crystal & symmetry & functional & volume per atom [A^3/atom] & lab value \\
\hline
Cu2SnSiAs4 & I-4 & DFT-r2SCAN & 22 & - \\
tetragonal Rb2CuCl5 & I4mm, no. 107 & r²SCAN+rVV10 & 28 & - \\
tetragonal SrMg4 & I4/m, no. 87 & DFT-r2SCAN & 28 & SrMg4 (P63/mmc): volume 30.15 Å³/atom (diffraction) \\
half-Heusler LiAlSn & - & DFT-r2SCAN & 22 & - \\
orthorhombic CaMgRh & Imma, no. 74 & DFT-r2SCAN & 21 & - \\
MgAu5In2 & I4/mmm & DFT-r2SCAN & 19 & - \\
Zr2Fe & I4/mcm & DFT-r2SCAN & 19 & volume 19.01 Å³/atom (diffraction) \\
orthorhombic Pu2F5 & Ibam, no. 72 & DFT-r2SCAN & 14 & - \\
monoclinic La6IrP2S3 & C2/m, no. 12 & r²SCAN+rVV10 & 26 & - \\
Na2CaNpBr8 & P2/m & r²SCAN+rVV10 & 32 & - \\
monoclinic Cu3SnSeS3 & Cm, no. 8 & DFT-r2SCAN & 20 & - \\
Tl2Au2PuSe4 & C2/m & r²SCAN+rVV10 & 26 & - \\
hexagonal PdPtSn & P63/mmc, no. 194 & DFT-r2SCAN & 17 & - \\
orthorhombic Na3Cd2Cl7 & Cmc21, no. 36 & DFT-r2SCAN & 24 & - \\
C11H6Li2N6O & Ima2 & r²SCAN+rVV10 & 13 & - \\
cubic Fr2SnI6 & Fm-3m, no. 225 & r²SCAN+rVV10 & 44 & - \\